Calculated properties

Sc3Mn2Sn7 [Cmmm] / GGA-PBE / atomic volume 23.4 Å^3/atom
Li2SbPO6 [R-3] / LDA / atomic volume 8.6 Å^3/atom
HfTi2NbN4 [P4mm], -0.75% biaxial strain in the (100) plane / GGA-PBEsol / atomic volume 10.1 Å^3/atom
Ge3Sn [P-3m1], -0.8% biaxial strain in the (0001) plane / GGA-PBE / atomic volume 26.5 Å^3/atom
In5AlP6 [Pm], -0.5% biaxial strain in the (001) plane / GGA-PBE / atomic volume 25.2 Å^3/atom
NaSnN [P63mc] / revPBE / atomic volume 18.4 Å^3/atom [experimental value: volume 17.44 Å³/atom (220 K, diffraction)]
Sc2GaN3 [C2/m] / PET-MAD-S 1.6 (machine-learned potential) / atomic volume 10.8 Å^3/atom
cubic strontium stannate / GGA-PBE / atomic volume 13.8 Å^3/atom [experimental value: SrSnO3 (Pnma): volume 13.13 Å³/atom (diffraction)]
metallic rhodium (Rh) / SevenNet-l3i5 (machine-learned potential) / atomic volume 14.2 Å^3/atom [experimental value: volume 13.75 Å³/atom (diffraction)]
Ag5InSn2 [Pmm2], at 2 GPa / SCAN / atomic volume 19.2 Å^3/atom
YPdInO4 [I4mm] / GGA-PBE / atomic volume 12.9 Å^3/atom
HfCo6Ge6 [P6/mmm], -2.4% biaxial strain in the (0001) plane / GGA-PBEsol / atomic volume 12.2 Å^3/atom
In2GaAlO6 [Cm] / GGA-PBE / atomic volume 12.7 Å^3/atom
Sr2TiRuO6 [P4/mmm], +3.6% biaxial strain in the (100) plane / PET-OMat-S (machine-learned potential) / atomic volume 12.9 Å^3/atom
anatase-type zirconium oxide, +3% biaxial strain in the (001) plane / GGA-PBEsol / atomic volume 14.6 Å^3/atom [experimental value: unstrained ZrO2 (P21/c): volume 11.88 Å³/atom (diffraction)]
WMo3S8 [Imm2] / rev-vdW-DF2 / atomic volume 17.9 Å^3/atom
CaH2 [P42/mnm], at 16 GPa / GGA-PBEsol / atomic volume 11.0 Å^3/atom [experimental value: CaH2 (Pnma) at ambient pressure: volume 11.98 Å³/atom (diffraction)]
Cd2SSe [P-4m2], -3% biaxial strain in the (001) plane / Stillinger-Weber (force field) / atomic volume 25.3 Å^3/atom
chalcopyrite MgSiN2 [I-42d] / LDA / atomic volume 10.4 Å^3/atom
YScSi2O7 [C2/c], C2 order with 33% unlike pairs / MACE-MPA-0 (machine-learned potential) / atomic volume 12.7 Å^3/atom
SnCdO2 [P4mm] / PBE+D3(BJ) / atomic volume 17.0 Å^3/atom
GeSnS4 [I-4] / MACE-MPA-0 (machine-learned potential) / atomic volume 27.3 Å^3/atom
tetragonal SrZrO3 [I4/mcm] / GGA-PBEsol / atomic volume 14.0 Å^3/atom [experimental value: SrZrO3 (Pnma): volume 13.79 Å³/atom (diffraction)]
rock-salt ZnS [Fm-3m] / GGA-PBEsol / atomic volume 15.8 Å^3/atom [experimental value: ZnS (P63mc): volume 19.81 Å³/atom (diffraction)]